At the rVV10 level, Ti2SSe2Te (P3m1) shows a density of states within about 0.2 eV of the Fermi level of 0.413 states/eV per atom, a shear modulus (Hill average) of 17.99 GPa, a Young's modulus (Hill average) of 46.23 GPa, an elastic constant C11 of 97.59 GPa, an elastic constant C12 of 27.29 GPa and an elastic constant C13 of 14.17 GPa. At the GGA-PBEsol level, monoclinic PtSeTe (C2/m, no. 12) shows a density of states within about 0.2 eV of the Fermi level of 0.389 states/eV per atom. According to r2SCAN+SOC, rhombohedral SrAu₂Al (R-3m, no. 166) has a density of states within about 0.2 eV of the Fermi level of 0.385 states/eV per atom and a mean Fermi velocity of 7.749 10⁵ m/s. At the LDA level, cubic Cs₂NaZnF₆ (Fm-3m, no. 225) (4 GPa) (remark: doubtful: the average over energy may be far from the value at the Fermi level itself, and can even change the other way) shows a density of states within about 0.2 eV of the Fermi level of 0.980 states/eV per atom. At the vdW-DF-C09 level, MnSnS4 (P2/m) (+4.5% shear strain between [010] and [001]) shows a density of states within about 0.2 eV of the Fermi level of 0.150 states/eV per atom, a spin polarisation near the Fermi level of -9.08 % and a largest spin moment on one atom of 2.864 μB. According to r2SCAN+D3(BJ), trigonal barium disilicide (1 GPa) has a density of states within about 0.2 eV of the Fermi level of 0.313 states/eV per atom and a mean Fermi velocity of 5.853 10⁵ m/s. According to N12, orthorhombic Ta₃Nb₅Au₂ (Amm2, no. 38) (4 GPa) has a density of states within about 0.2 eV of the Fermi level of 0.885 states/eV per atom. According to r²SCAN, rhombohedral InGeTe₂ (R-3m, no. 166) ((0001) in-plane biaxial strain of -1.5%) has a density of states within about 0.2 eV of the Fermi level of 0.366 states/eV per atom, a mean Fermi velocity of 7.755 10⁵ m/s, a Drude plasma energy (mean over directions) of 5.042 eV, a Drude plasma energy (in the basal plane) of 5.008 eV, a Drude plasma energy (along c) of 5.109 eV and a resistivity times mean free path, ρλ (mean over directions) of 17.22 10⁻¹⁶ Ω m². According to HSE06, AlB2-type hafnium diboride (P6/mmm, no. 191) (+1% strain applied along the [1-100] axis) has a density of states within about 0.2 eV of the Fermi level of 0.089 states/eV per atom, an energy relative to the unstrained cell of 1.799 meV/atom and a uniaxial stress, positive in tension of 5.914 GPa. At the r2SCAN+rVV10+SOC level, tetragonal Ta₂Pd (P4/nmm, no. 129) (2 GPa) shows a density of states within about 0.2 eV of the Fermi level of 0.783 states/eV per atom. At the PBEsol+U+SOC level, tetragonal NaCa₃Zn₂ (P4mm, no. 99) (fixed SrCa₃Zn₂ cell) shows a density of states within about 0.2 eV of the Fermi level of 0.759 states/eV per atom. At the r2SCAN+D4 level, Au (Fm-3m) (+1.5% uniaxial strain along [111]) shows a density of states within about 0.2 eV of the Fermi level of 0.270 states/eV per atom, a mean Fermi velocity of 14.26 10⁵ m/s, a Drude plasma energy (mean over directions) of 9.192 eV, a Drude plasma energy (in the basal plane) of 9.220 eV, a Drude plasma energy (along c) of 9.135 eV and a resistivity times mean free path, ρλ (mean over directions) of 8.441 10⁻¹⁶ Ω m². Measurements on unstrained Au (Fm-3m) find a plasma energy of 9 eV (Drude, interband term separate), a plasma energy of 8.6 eV (Drude fit to optical data) and a plasma energy of 9.03 eV (Drude fit by eye to infrared optical constants).